Calculated properties

Crystal; Space group; Case; Functional; Remark; Result; experimental value
BiSbSe2Te; P21/m; at 1 GPa; r2SCAN+D3(BJ); -; calculated direct band gap 0.680 eV; BiSbSe2Te (alloy, R-3m) at ambient pressure: band gap 0.16 eV (300 K, onset of infrared transmittance)
cubic LiAg₂Ge; Fm3̄m; -; WC; -; "mean density of states in a window of roughly ±0.2 eV centred on E_F 0.250 states/eV per atom; avg. Fermi velocity v_F 10.02 10⁵ m/s"; -
cubic ScAlRu₂; Fm3̄m; -; PBEsol+DMFT; -; "largest screened d-shell local moment in the paramagnetic phase 0.130 μ_B; maximum instantaneous local moment of a d shell 1.440 μ_B; quasi-particle mass in units of the bare band mass 1.162"; -
Mg2V2O7; C2/m; -; GW (G₀W₀@r2SCAN); doubtful: the cells may differ in a second way, such as a distortion that only some of them made, so their differences needn't come from the stated change; calculated E_gap 4.47 eV; -
rhombohedral SrNiSi₂; R3m; -; SevenNet-0 (machine-learned potential); -; "polycrystalline shear modulus in the Voigt-Reuss-Hill approximation 18.32 GPa; aggregate Young's modulus Y (VRH) 50.53 GPa; elastic tensor component C11 111.0 GPa; elastic tensor component C12 80.49 GPa; elastic tensor component C13 45.02 GPa; elastic tensor component C33 85.12 GPa"; -
orthorhombic Ta₂TiN₃; Amm2; -; HSE06; doubtful: it includes the strain energy of another functional's geometry; enthalpy of formation -1.32 eV per atom; -
vacancy-ordered double perovskite cesium tellurium chloride; Fm3̄m; -; r2SCAN; -; CBM effective mass 0.66 mₑ; -
tetragonal BaMgSi₃; I4̄m2; -; PET-OMAD-S (machine-learned potential); doubtful: it relaxed to a cell whose proportions differ from the given one's by over 8%; bulk modulus K 53 GPa; -
tetragonal SrPdIrGe₂; I4̄m2; -; PBEsol; -; "frequency of the lowest Γ-point optical mode (negative values denote imaginary frequencies) 109.7 1/cm; phonon-limited basal-plane resistivity at room temperature 33.41 micro-ohm cm; c-axis electron-phonon resistivity at room temperature 30.16 micro-ohm cm; λ_ep 0.435; electronic mean free path ℓ at room temperature 4.847 nm"; -
Ba2AuSi; R3m; -; r2SCAN; -; "basal-plane ρλ 23.94 10⁻¹⁶ Ω m²; ρ_0 × λ (∥ c) 83.56 10⁻¹⁶ Ω m²"; -
Hf4S3Se3Te2; P3m1; -; rVV10; without LO-TO splitting; ω_max(Γ) 285 1/cm; -
orthorhombic PbGe₇; Pmm2; -; rSCAN; doubtful: it includes the strain energy of another functional's geometry; enthalpy of formation 0.10 eV per atom; -